scheelite-type SrCrO4 was studied in HSE06, where its computed Eg equals 3.85 eV. Experimentally, SrCrO4 (P21/c) has a band gap of 2.44 eV (powder, UV-visible diffuse reflectance).

Within HSE06, Sr3Sc2O5Cl2 (space group I4/mmm) is found to have a computed Eg of 5.79 eV.